Task: estimate the LDA result for AlBN2 (space group R3m) ((0001) biaxial strain, ε = +3%).
Answer: hole effective mass m_h* harmonically averaged over directions 0.801 mₑ, energy relative to the unstrained structure 25.80 meV atom⁻¹ and mean in-plane normal stress in the tension-positive convention 16.49 GPa

Q: What does PBE give for anti-CdI2-type ditantalum carbide (6 GPa)?
A: The N(E) within ~0.2 eV of E_F is 0.230 states/eV per atom and the mean magnitude of the group velocity on the Fermi surface is 4.523 10⁵ m/s.

Q: What does PW91 give for TaNb (space group Pm-3m)?
A: The formation enthalpy is 0.00 eV per atom.

Q: What does GLLB-SC give for akimotoite (magnesium metasilicate) (space group R-3) (9 GPa)?
A: The hole effective mass m_h* harmonically averaged over directions is 2.873 mₑ.

Task: estimate the PBEsol result for cubic dirubidium selenide.
Answer: electron effective mass 0.31 mₑ

Task: estimate the PBEsol result for ordered Ta0.5Nb0.5P (space group P4/mmm).
Answer: elastic constant C33 473.4 GPa, elastic constant C44 44.83 GPa, Poisson's ratio (Voigt–Reuss–Hill average) 0.302, polycrystalline longitudinal elastic wave velocity v_l 5.916 km s⁻¹, polycrystalline shear wave velocity 3.151 km s⁻¹ and θ_D from elastic constants 417.7 K

Q: What does PBEsol give for sodium indate (NaInO2) (space group R-3m)?
A: The bulk elastic modulus is 100 GPa.

Task: estimate the r²SCAN result for Al2InAs2Sb (space group I-4m2) (lattice fixed to that of GaAl2As2Sb).
Answer: theoretical direct band gap 1.368 eV

Q: What does PBEsol give for c-boron monophosphide (+1% strain applied along the [111] axis)?
A: The bulk elastic modulus is 164 GPa.
Experimentally, unstrained BP (zinc blende, F-43m) has a bulk modulus of 173 GPa (elastic measurements).

Q: What does LDA give for MgNaAs (space group P4/nmm) ((001) biaxial strain, ε = -2%)?
A: The hole effective mass m_h* harmonically averaged over directions is 0.488 mₑ, the energy relative to the unstrained structure is 4.667 meV atom⁻¹ and the mean in-plane normal stress in the tension-positive convention is -1.749 GPa.

Q: What does HSE06 give for cubic zinc(II) sulfide (+2% biaxial (001) strain at constant perpendicular cell length)?
A: The theoretical energy band gap is 3.26 eV.
Experiment gives unstrained ZnS (zincblende, F-43m) a band gap of 3.66 eV (300 K, direct).

Q: What does PBE give for hcp zinc metal (space group P63/mmc)?
A: The c-axis resistivity scaling figure of merit (ρ_0λ) is 6.923 10⁻¹⁶ Ω m².

Q: What does PBE+D3 give for HgNa2O2 (space group I4/mmm)?
A: The theoretical energy band gap is 1.80 eV.

Q: What does PW91 give for cubic rubidium sulphide (+1.5% strain applied along the [001] axis)?
A: The electron effective mass is 0.34 mₑ.

Task: estimate the PBEsol result for lithium gallium oxide (LiGaO2) (space group I41/amd) (remark: without LO-TO splitting).
Answer: highest optical phonon frequency at Γ 573 1/cm

Q: What does PBEsol give for Ga2AlSb3 (space group Imm2)?
A: The theoretical direct band gap is 0.446 eV.

Task: estimate the PBEsol result for Heusler Pd2LiGe.
Answer: formation enthalpy -0.62 eV per atom

Task: estimate the PBE+D3(BJ) result for ZnSiN2 (space group P3m1) (+2% biaxial strain in the (10-10) plane).
Answer: energy relative to the unstrained structure 9.335 meV atom⁻¹ and mean in-plane normal stress in the tension-positive convention 6.814 GPa

Q: What does PET-OMAD-S (machine-learned potential) give for ordered SnSb0.5As0.5 (space group P4/mmm) (remark: doubtful: the cell and its end members may not have kept one structure)?
A: The enthalpy of mixing ΔH_mix from the Fm-3m end members SnAs and SnSb is 45.85 meV atom⁻¹.

Task: estimate the r²SCAN result for CaAl2Ga2 (space group P-3m1).
Answer: formation enthalpy -0.23 eV per atom

Q: What does PBEsol give for potassium fluoride (KF) (space group Fm-3m) ((001) biaxial strain, ε = +2%)?
A: The min. optical phonon freq. at Γ (imag. as negative) is 151.5 1/cm.

Q: What does PBE give for HfWN2 (space group P-6m2)?
A: The N(E) within ~0.2 eV of E_F is 0.161 states/eV per atom and the mean magnitude of the group velocity on the Fermi surface is 2.485 10⁵ m/s.

Q: What does r²SCAN give for titanium(II) selenide (TiSe) (space group P-6m2)?
A: The theoretical energy band gap is 0.00 eV.

Q: What does PBEsol give for SnAgAuIn (space group P3m1) (lattice fixed to that of InAuPdSn)?
A: The theoretical energy band gap is 0.00 eV.